Simulation summary

MS2 gives Zr5AgSb3 in P63/mcm a mean density of states in a window of roughly ±0.4 eV centred on EF of 0.627 states/eV per atom.

GGA-PBEsol gives CdInGaO₄ in R3m an a-axis lattice constant of 3.378 Å, a lattice parameter c of 27.04 Å, a theoretical density of 6.729 g/cm3, a mean distance to the closest neighbouring atom of 2.037 Å and a mean Ga–neighbor distance (5 nearest neighbors) of 1.949 Å.

GGA-PBE predicts that ordered Ge₀.₅Si₀.₅O₂(110) in C222₁ (15.2-Å-thick slab) has a specific surface energy of 0.9 J m⁻².

GGA-PBE gives V_{Au}⁰ (site 4 of 4) in InAu₇O₄ in C2/m (relative to the pure elements, supercell of 36 atoms) a defect formation enthalpy ΔHf of -0.4 eV.

GGA-PBE gives monoclinic gallium(III) selenide(010) (11.7-Å-thick slab) an ionization potential of 5.3 eV.

GGA-PBEsol gives KLaTiO₄(100) in P4/nmm (7.6-Å-thick slab) a specific surface energy of 0.8 J m⁻².

GGA-PBEsol gives Hf_{Dy} in DyNiSb in F4̄3m (x_Hf = 25%) an a-axis lattice constant of 6.216 Å, an average of the 4 shortest interatomic distances from the doping site of 2.568 Å and a change in cell volume per atom of -2.369 %.

GGA-PBE gives Sr₄Al₆O₁₃ in I4̄3m a calculated band gap of 3.5 eV.

GGA-PBEsol gives Hf3Zr2N5 in R-3m an a-axis lattice constant of 3.196 Å and a lattice parameter c of 39.22 Å.

GGA-PBE gives V_{Si}⁰ (site 8 of 9) in ordered Ge₀.₁Si₀.₉ in R3m (40-atom supercell, Ge-rich conditions) (remark: doubtful: it includes the strain energy of another functional's geometry) a defect formation enthalpy ΔHf of 3.1 eV.

MS2 predicts that the (001) surface of rock-salt RbCl in Fm-3m (13.4 Å film) has a CBM depth below vacuum of 0.8 eV. In the lab, RbCl (Fm-3m) shows an electron affinity of 0.5 eV (film, photoelectric yield with synchrotron radiation).

r²SCAN+D3(BJ) gives Te_{S} (next to 3 Mo) in MoVS₄ in P6̄m2 (1 of 16 replaced) a mean density of states in a window of roughly ±0.4 eV centred on EF of 0.205 states/eV per atom, a spin polarization ratio near the Fermi energy of -37.25 %, a total spin magnetic moment of the cell of 3.631 μ_B and a maximum spin magnetic moment on a single atom of 0.842 μ_B.

PBE+D3(BJ) gives In₄Al₂Se₃S₃ in Cm a volume of 24 Å³ per atom.

GGA-PBEsol predicts that Ca substituting for Sr in Sr2ZrTiO6 in I4/m (1 in 6) has a calculated width of the largest electronic gap close to EF of 2.750 eV and a calculated energy separation between the highest filled and lowest empty states of 2.750 eV.

PBEsol+D3(BJ) predicts that a 2D sheet of ordered InSe₀.₅S₀.₅ in Pm (2 monolayers) has a calculated smallest direct gap of 1.230 eV.

PET-OMAD-S (machine-learned potential) gives the (110) surface of half-Heusler YAuSn in F-43m (11.7 Å film) a specific surface energy of 1.3 J m⁻².

LDA gives a 2D sheet of VGe₂As in R3m (3 monolayers) a work function Φ of 4.8 eV.

GGA-PBEsol predicts that In₂TaVO₈ in Amm2 (remark: doubtful: it includes the strain energy of another functional's geometry) has a ΔEf of -2.1 eV atom⁻¹.

GGA-PBEsol predicts that VPt₃(111) in Pm3̄m (6.7-Å-thick slab) has a mean density of states in a window of roughly ±0.2 eV centred on EF of 1.218 states/eV per atom, a spin polarization ratio near the Fermi energy of 47.44 % and a maximum spin magnetic moment on a single atom of 1.191 μ_B.

GGA-PBE gives NiAl3 in P21/m (remark: doubtful: it includes the strain energy of another functional's geometry) a ΔEf of -0.2 eV atom⁻¹. When NiAl3 (orthorhombic, Pnma) is measured, the formation enthalpy is -36 kcal/mol (298 K).

GGA-PBEsol predicts that the (010) surface of InGaAlP3 in Imm2 (7.9 Å film) has an ionization potential of 5.4 eV.

PW91 predicts that Fe₅CoRhPd₃ in P4mm has a mean density of states in a window of roughly ±0.4 eV centred on EF of 0.911 states/eV per atom, a spin polarization ratio near the Fermi energy of -51.68 % and a maximum spin magnetic moment on a single atom of 3.102 μ_B.

GGA-PBEsol gives Sn_{Se}⁰ in TiSnS₃Se in Ima2 (cell size N_atoms = 24) a mean density of states in a window of roughly ±0.4 eV centred on EF of 0.325 states/eV per atom.

GGA-PBEsol gives ordered AlAs₀.₂Sb₀.₈ in R3m a volume of 28 Å³ per atom.

HSE gives C substituting for N in gamma-Si3N4 in Fd-3m (3.12% C) a calculated width of the largest electronic gap close to EF of 3.333 eV, a calculated energy separation between the highest filled and lowest empty states of 0.000 eV, a total spin magnetic moment of the cell of 1 μ_B and a maximum spin magnetic moment on a single atom of 0.292 μ_B. In experiments on undoped Si3N4 (Fd-3m), the band gap is 5.05 eV.

LDA gives a 2D sheet of TaMoS₄ in Pmmn (thickness 1 layer) a cleaving energy of 0.4 J m⁻².

PW91 gives the (010) facet of silica (SiO₂) in Pna2₁ (7.1-Å-thick slab) an ionization potential of 8.1 eV. Experiment gives SiO2 (amorphous) an ionisation energy of 9.4 eV.

WC predicts that C40 vanadium disilicide(0001) (12.6-Å-thick slab) has a magnetic moment of 0.1 μB/atom.

r²SCAN predicts that ScGa₃C₃ in P6̄m2 has a calculated band gap of 0.0 eV.

HSE06+D3(BJ) predicts that a 2D sheet of 4H-tin disulfide (4 monolayers) has a CBM depth below vacuum of 5.1 eV. In experiments on SnS2 (P-3m1), the electron affinity is 4.24 eV.

GGA-PBEsol gives ordered Ta₀.₅Nb₀.₅Ru(100) in P2/m (13.5-Å-thick slab) a mean distance to the closest neighbouring atom of 2.630 Å, a slab thickness d between the centres of the outermost atoms of 11.40 Å and a min. internuclear distance of 2.527 Å.

GGA-PBEsol gives In₄CN₃ in Pm3̄m an a-axis lattice constant of 4.678 Å.